DFT results

Calculations on Ni2GeSi (Pmn21) with PBEsol yield a cell volume per atom of 12.5 Å³ per atom.
Calculations on SnPbSSe (R3m, No. 160) (ε$_{biax}$ = -0.8% in the (0001) plane) with PET-MAD-S 1.6 (machine-learned potential) yield a cell volume per atom of 26.9 Å³ per atom.
With SevenNet-0 (machine-learned potential), we obtain for Mg2CdCaO4 (Cm) a cell volume per atom of 14.9 Å³ per atom.
Calculations on Pd$_{4}$C (Pm$\bar{3}$m, No. 221) with PBE yield a cell volume per atom of 14.0 Å³ per atom.
Calculations on Cu$_{2}$KRbO$_{4}$ (Amm2, No. 38) (ε$_{biax}$ = -1.6% in the (001) plane) with PBEsol yield a cell volume per atom of 18.0 Å³ per atom.
Calculations on ReMo$_{2}$WS$_{8}$ (P$\bar{6}$m2, No. 187) (ε$_{biax}$ = +2.4% in the (0001) plane) with GFN1-xTB (tight binding) (remark: doubtful: it relaxed to a cell whose proportions differ from the given one's by over 8%) yield a cell volume per atom of 18.2 Å³ per atom.
Calculations on Li2AgIn (F-43m) with PET-MAD-S 1.6 (machine-learned potential) yield a cell volume per atom of 17.5 Å³ per atom. Experiment gives Li2AgIn (F-43m) a volume of 17.74 Å³/atom (diffraction).
With PBEsol, we obtain for Zr$_{2}$Pb$_{2}$N$_{3}$F$_{3}$ (Pmmm, No. 47) a cell volume per atom of 14.9 Å³ per atom.
With GFN1-xTB (tight binding), we obtain for Zr$_{3}$WS$_{2}$Se$_{6}$ (P3m1, No. 156) (remark: doubtful: it relaxed to a cell whose proportions differ from the given one's by over 8%) a cell volume per atom of 22.0 Å³ per atom.
Calculations on Sn$_{2}$SSe$_{3}$ (P3m1, No. 156) with PBE+D3(BJ) yield a cell volume per atom of 24.7 Å³ per atom.
Calculations on TaMo7 (C2/m) (at 8 GPa) with PBE yield a cell volume per atom of 15.7 Å³ per atom.
With PET-MAD-S 1.6 (machine-learned potential), we obtain for PbCs$_{2}$O$_{3}$ (Cmc2$_{1}$, No. 36) a cell volume per atom of 22.7 Å³ per atom.
Calculations on Cd$_{10}$SSe$_{9}$ (Cm, No. 8) with SevenNet-0 (machine-learned potential) yield a cell volume per atom of 29.6 Å³ per atom.
With PBEsol, we obtain for V$_{2}$ZnCdS$_{7}$ (C2, No. 5) a cell volume per atom of 22.5 Å³ per atom.
Calculations on NbW$_{2}$Si$_{6}$ (C2/m, No. 12) with PET-OMat-S (machine-learned potential) yield a cell volume per atom of 14.0 Å³ per atom.
Calculations on In3PAsSb (P3m1) with PET-OMAD-S (machine-learned potential) yield a cell volume per atom of 29.2 Å³ per atom.
Calculations on InGaO3 (R32) (-1.5% biaxial strain in the (0001) plane) with PET-OMat-S (machine-learned potential) yield a cell volume per atom of 11.5 Å³ per atom. In experiments on unstrained InGaO3 (P63/mmc), the volume is 11.42 Å³/atom (diffraction).
Calculations on ZnCdO$_{2}$ (P$\bar{4}$m2, No. 115) (ε$_{biax}$ = -1.2% in the (001) plane) with LDA yield a cell volume per atom of 13.3 Å³ per atom.
With r2SCAN, we obtain for NaCl-type gallium(III) arsenide a cell volume per atom of 19.0 Å³ per atom. Measurements on GaAs (F-43m) find a volume of 22.59 Å³/atom (diffraction).
Calculations on MoW$_{2}$ (Fmmm, No. 69) with PET-OMAD-S (machine-learned potential) yield a cell volume per atom of 15.6 Å³ per atom.
Calculations on Hg2STe (P3m1) (+2% biaxial strain in the (0001) plane) with PBEsol yield a cell volume per atom of 30.6 Å³ per atom.
Calculations on copper sulphate (F$\bar{4}$3m, No. 216) with PBE+D3(BJ) yield a cell volume per atom of 20.2 Å³ per atom. Measurements on CuSO4 (Pnma) find a volume of 11.27 Å³/atom (100 K, diffraction).
Calculations on NiPd$_{3}$FeMn$_{3}$ (Imm2, No. 44) (uniaxial [100] strain of +3%) with PBEsol (remark: not the ground state) yield a cell volume per atom of 13.6 Å³ per atom.
With EAM (force field), we obtain for NiCoFe$_{6}$ (P4/mmm, No. 123) a cell volume per atom of 11.6 Å³ per atom.